At the HSE06@PBE level, 2H-WSSe (P6_3mc) (+2% biaxial strain in the (0001) plane) shows a calculated band gap of 1.21 eV. When WSSe (P3m1) is measured, the optical gap is 1.9 eV (film, 1 layer, 0 K, photoluminescence). According to PBE, trigonal ordered Zr0.5Ti0.5N (P-3m1) has a calculated band gap of 0.00 eV. At the HSE06@PBE level, hexagonal BN (-1% biaxial strain in the (0001) plane) shows a calculated band gap of 4.89 eV. Experimentally, unstrained BN (h-BN, P63/mmc) has a band gap of 6.1 eV. According to HSE06@PBE, thortveitite-type Mg2As2O7 has a calculated band gap of 5.15 eV. According to r2SCAN, Ag6ZnSn (Pmm2) (at 2.5 GPa) has a calculated band gap of 0.00 eV. At the LAK level, CdZnO2 (P3m1) (+2.4% biaxial strain in the (0001) plane, other dimensions held) shows a calculated band gap of 0.59 eV. According to PBEsol, orthorhombic CuSnO2 (Imma) (+2% biaxial strain in the (100) plane) has a calculated band gap of 0.00 eV. At the LDA level, cubic Nb2Si (Fm-3m) shows a calculated band gap of 0.00 eV. According to AM05, monoclinic ZrHf5N6 (C2/m) has a calculated band gap of 0.00 eV. At the PBE+D3(BJ) level, tetragonal SiO2 (I4/mcm) shows a calculated band gap of 4.77 eV. In experiments on SiO2 (quartz, P3121), the band gap is 9.0 eV (approximate). According to PBE, LaIn2N3 (P-3m1) (on the lattice of LaSc2N3) has a calculated band gap of 0.58 eV. According to r2SCAN, trigonal InB2P3 (P3m1) has a calculated band gap of 0.00 eV.